DFT results

scandium aluminate [R-3, #148] was studied in r²SCAN, where its magnetic moment equals 0.00 μB per atom.

Within r2SCAN+U, GdCrF6 [R-3, #148] is found to have a calculated band gap of 4.10 eV.

Within AMSET without the carriers' screening of phonons (r2SCAN's bands fitted to HSE06's, with spin-orbit coupling), CsNaTe [P4/nmm] is found to have a mobility of holes at 600 K by AMSET of 2 cm²/(V s), a peak power factor with holes at 600 K by AMSET of 0.9 μW/(cm K²), a Seebeck coefficient with 10¹⁹ holes per cm³ at 600 K by AMSET of 363 μV/K, a peak figure of merit with holes at 600 K for an assumed lattice of 0.05, a mobility of holes at 600 K by AMSET along the second-best axis of 3 cm²/(V s) and a rate at which polar phonons scatter holes in the pure crystal at 600 K of 630.2 per ps.

V5GaC2 [Amm2, #38] was studied in r²SCAN, where its density equals 6.13 g/cm³, its energy above competing phases equals 85 meV/atom, its cohesive energy equals 5.60 eV/atom and its states at Fermi level equals 0.61 per eV per atom.

Zr5Zn4 [I4/mmm] was studied in r²SCAN, where its density equals 6.96 g/cm³, its energy above competing phases equals 6 meV/atom, its cohesive energy equals 4.10 eV/atom and its states at Fermi level equals 0.40 per eV per atom.

CaSb3O7 [Pnma, #62] was studied in r2SCAN, from the Fermi surface, where its mean plasma frequency equals 1.44 eV.

Ba2GaPbN [P2_1/m, #11] was studied in r2SCAN+rVV10, harmonic, where its lowest optical phonon at Γ (negative if imaginary) by r2SCAN equals 44 cm⁻¹, its highest phonon at Γ without the LO shift by r2SCAN equals 612 cm⁻¹, its lowest phonon among the waves that double the cell (negative if imaginary) by r2SCAN equals 27 cm⁻¹, its most imaginary phonon (negative, or 0 if there is none) by r2SCAN equals 0 cm⁻¹, its top of the phonon spectrum by r2SCAN equals 622 cm⁻¹ and its mean phonon frequency by r2SCAN equals 144 cm⁻¹.

Within r2SCANh, Ge3P4 [P-43m, #215] is found to have a calculated band gap of 0.86 eV.

BaAgSeF [P4/nmm, #129] was studied in r²SCAN, where its magnetic moment equals 0.00 μB per atom.

T2-MgAl2C2 [P-3m1] was studied in PBEsol, with HSE06's band energies, where its acoustic phonons' share of the holes' resistance, to the nearest 5% equals 30 %, its momentum relaxation time of holes equals 21 fs, its hole mobility along c, where the crystal is tetragonal, trigonal or hexagonal equals 140 cm²/(V s), its hole mobility from full matrix elements, along the best axis equals 140 cm²/(V s), its size of the Seebeck coefficient with 10¹⁸ holes per cm³, by that model equals 560 μV/K and its holes' density-of-states mass on HSE06's bands equals 3.19 mₑ.

Ta3B2 [P4/mbm, #127] was studied in the Boltzmann equation for a metal (on r2SCAN's electron-phonon coupling, with PBEsol's spin-orbit correction), where its mean free path of electrons at 300 K equals 16.9 nm, its phonon-limited resistivity at 300 K equals 9.81 μΩ cm, its resistivity at 300 K of a square wire 8 nm wide in r2SCAN, with any correction for spin-orbit coupling equals 20.5 μΩ cm, its Drude lifetime of the electrons at 300 K in r2SCAN, with any correction for spin-orbit coupling equals 23.8 fs, its ratio of the highest to the lowest resistivity by direction in r2SCAN, with any correction for spin-orbit coupling equals 1.77 and its phonon-limited resistivity at 300 K along the best direction in r2SCAN, with any correction for spin-orbit coupling equals 6.98 μΩ cm.

Hf8C5 [R-3m, #166] was studied in r²SCAN, where its share of the positive part of the expansion at 300 K that modes with a negative Grüneisen parameter cancel, by r2SCAN equals 0.00 % and its mean linear thermal expansion at 300 K in the full quasi-harmonic approximation by r2SCAN equals 5.1 10⁻⁶/K.

chalcopyrite CuBSe2 was studied in r2SCAN with independent particles and HSE06's gap, where absorption reaches 1 per μm (remark: 0.66 eV above the gap), where its photon energy at which absorption reaches 1 per μm equals 3.04 eV.

Within r²SCAN, the (121) surface of orthorhombic Fe3B [Pnma] is found to have a surface energy of 2.73 J/m².

When CdTe (F-43m) is measured, the hole mass is 0.66 m_e (zincblende). sphalerite-type cadmium telluride (start: r²SCAN, carriers: holes) was studied in G₀W₀@r2SCAN, with spin-orbit coupling where it matters, averaged at 300 K, over all directions, where its mean hole mass by G0W0 equals 0.53 mₑ.

Within r2SCAN+rVV10, a (11-20)-oriented surface of tricalcium tungstate [R-3, #148] (a different cut) (remark: may be polar) is found to have a surface energy of 1.93 J/m².

Within r²SCAN, a (10-11)-oriented surface of hcp hafnium [P6_3/mmc, #194] is found to have a surface energy of 1.96 J/m².

A (110)-oriented surface of LiAgO [I4/mmm, #139] was studied in r²SCAN, where its surface energy equals 0.44 J/m².

Within r²SCAN, a (210)-oriented surface of Ti2P [Pnma, #62] is found to have a work function of 3.95 eV.

Mg2Ge3O8 [C2/m, #12] was studied in r2SCAN+rVV10, where its shear modulus equals 62 GPa and its Young's modulus equals 164 GPa.

Within HSE, Zn2SnGeP4 [I-4, #82] is found to have a magnetic moment of 0.00 μB per atom.

Cd2AuGaSe4 [Cm, #8] was studied in r2SCAN+rVV10, where its magnetic moment equals 0.00 μB per atom.

Within r²SCAN, Ba2Mg6Pb3 [P-62m, #189] is found to have a volume of 30.4 Å³ per atom.

A (112)-oriented surface of YTaN2 [Pnma, #62] was studied in r²SCAN, where its work function equals 3.58 eV.

Sc5Se5S [C2/m, #12] was studied in r²SCAN, where its shear modulus equals 50 GPa and its Young's modulus equals 123 GPa.

SrRh2B2 [Fddd] was studied in r²SCAN, where its density equals 6.94 g/cm³, its energy above competing phases equals -38 meV/atom, its cohesive energy equals 5.66 eV/atom and its states at Fermi level equals 0.18 per eV per atom.

CuIn2PS2 [I-4m2, #119] was studied in Boltzmann equation in r2SCAN+rVV10, where its ratio of the best direction's lattice thermal conductivity to the worst's at 300 K by the Boltzmann equation in r2SCAN equals 1.54, its lattice thermal conductivity in its worst direction at 300 K by the Boltzmann equation in r2SCAN equals 6.46 W/(m K), its mean width of the phonons, as a share of their frequency, in r2SCAN with dispersion forces at 300 K equals 1.6 % and its mean lattice thermal conductivity at 300 K by the Boltzmann equation in r2SCAN equals 8.76 W/(m K).

Within r²SCAN, Fe2Rh5Ge [Pbam] is found to have a shear modulus of 96 GPa and a Young's modulus of 252 GPa.

Experimentally, ZnCr2S4 (Fd-3m) has a saturation moment per atom of 0.8571 μB (single crystal, in a saturating field, 1.5 K, pulsed-field magnetisation). Within r²SCAN, spinel ZnCr2S4 [Fd-3m] is found to have a magnetic moment of 0.86 μB per atom.

Within r²SCAN, β-Mn-type Mo3Al2C is found to have a magnetic moment of 0.00 μB per atom.

YCuAl [P-62m, #189] was studied in r²SCAN, where its magnetic moment equals 0.00 μB per atom.

Within r²SCAN, a (111)-oriented surface of YGa3 [Pm-3m, #221] is found to have a work function of 3.99 eV.